Computed values

| crystal | space group | case | method | remark | result | measured |
|---|---|---|---|---|---|---|
| NiAg5In4 | C2/m, No. 12 | - | r2SCAN | - | bulk modulus B 76 GPa | - |
| Ba2ZrSnO6 | P4/mmm | - | rigid-ion Morse (force field) | - | VRH shear modulus G 99.10 GPa; isotropic Young's modulus in the Voigt–Reuss–Hill (VRH) scheme 248.2 GPa; C11 324.9 GPa; C12 88.79 GPa; C13 90.37 GPa; C33 315.0 GPa | - |
| Rh5Cu3 | Cmmm | - | MACE-MPA-0 (machine-learned potential) | without LO-TO splitting | highest phonon wavenumber at q = 0 (without LO–TO splitting) 219 cm⁻¹ | - |
| ordered Sn0.2Ge0.8Se0.6Te0.4 | I4mm, No. 107 | - | MACE-MPA-0 (machine-learned potential) | - | volume 26.1 Å³/atom | - |
| Fe8Co4GaGe3 | P-43m, No. 215 | - | HSE06 | - | ΔH_f -0.13 eV atom⁻¹ | - |
| rock-salt YbAs | - | - | SCAN+rVV10 | - | volume 22.7 Å³/atom | volume 23.12 Å³/atom (diffraction) |
| CH3SiNO | Pnma | +2% biaxial strain in the (001) plane, other dimensions held | HSE06+D3 | - | calculated band gap E_g 7.19 eV | - |
| W7Co6 | R-3m, No. 166 | (10-10) biaxial strain, ε = -1.2% | HSEsol | - | calculated band gap E_g 0.00 eV | - |
| LaAu2InO4 | C2/m | - | HSE06 | - | density 8.634 g/cc; ⟨d_NN⟩ 2.079 Å; unit-cell edge length a 12.27 Å; unit-cell parameter b 3.623 Å; cell parameter along the c axis 6.253 Å; interaxial angle β in the conventional cell 99.88 deg | - |
| V2Ni | I4/mcm, No. 140 | - | mBEEF | - | near-Fermi-level density of states (DOS, window half-width ≈ 0.2 eV) 1.049 states/eV per atom | - |
| Hf3NbO8 | Cmmm, No. 65 | uniaxially strained by +2% along [001], zero transverse strain | HSE06 | doubtful: a missing or small moment may come from starting with too little spin, or none | near-Fermi-level density of states (DOS, window half-width ≈ 0.4 eV) 0.248 states/eV per atom | - |
| K2BaCd2S4 | C2/m, No. 12 | - | PBEsol+D3(BJ) | - | calculated smallest direct gap 1.734 eV | - |
| Au2Si | Fm-3m, No. 225 | - | PBEsol | - | near-Fermi-level density of states (DOS, window half-width ≈ 0.2 eV) 0.362 states/eV per atom; ⟨v_F⟩ 11.63 10⁵ m/s; VRH shear modulus G 31.60 GPa; isotropic Young's modulus in the Voigt–Reuss–Hill (VRH) scheme 88.09 GPa; C11 180.1 GPa; C12 117.7 GPa | - |
| MgAt2 | P-3m1 | - | MVS | - | calculated smallest direct gap 4.297 eV | - |
| WF4 | I4/mmm | - | HISS+SOC | doubtful | calculated band gap E_g 1.35 eV | - |
| Mg2Y3 | P4/mmm, No. 123 | under an applied pressure of 6 GPa | PBEsol | doubtful | refractive index at a wavelength of 589 nm 2.959; refractive index at a wavelength of 193 nm 1.171 | - |
| Cl3F | Cmc2_1, No. 36 | - | LDA | - | average electron effective mass 1.65 mₑ | - |
| Fe4PtPd | F-43m | - | PBEsol | - | magnetization M 1.65 μ_B/atom | - |
| KTaO2 | R3m, No. 160 | - | SevenNet-l3i5 (machine-learned potential) | without LO-TO splitting | highest phonon wavenumber at q = 0 (without LO–TO splitting) 638 cm⁻¹ | - |
| ordered In0.5Al0.5P0.5As0.5 | I4_1md, No. 109 | - | PET-MAD-S 1.6 (machine-learned potential) | - | ΔH_f -0.19 eV atom⁻¹ | - |
| CdSn5Te6 | C2/m, No. 12 | (001) biaxial strain, ε = +3% | MACE-MPA-0 (machine-learned potential) | - | volume 32.9 Å³/atom | - |
| GeClBr | C2/m | at 6 GPa | r2SCAN+rVV10 | - | average electron effective mass 0.41 mₑ | - |
| scheelite LuVO4 | - | +2% [110] uniaxial strain | r2SCAN | - | cell parameter along the c axis 10.95 Å; density 7.006 g/cc; ⟨d_NN⟩ 1.826 Å; shortest Lu–neighbor distance in the first coordination shell 2.305 Å; distance from Lu to its farthest first-shell neighbor 2.346 Å; avg. transverse strain ε_T -0.694 % | unstrained LuVO4 (zircon type, I41/amd): density 6.23 g/cm³ |
| ordered Ga0.4In0.6N | C2/m, No. 12 | - | evGW0@r2SCAN | - | calculated smallest direct gap 1.828 eV | - |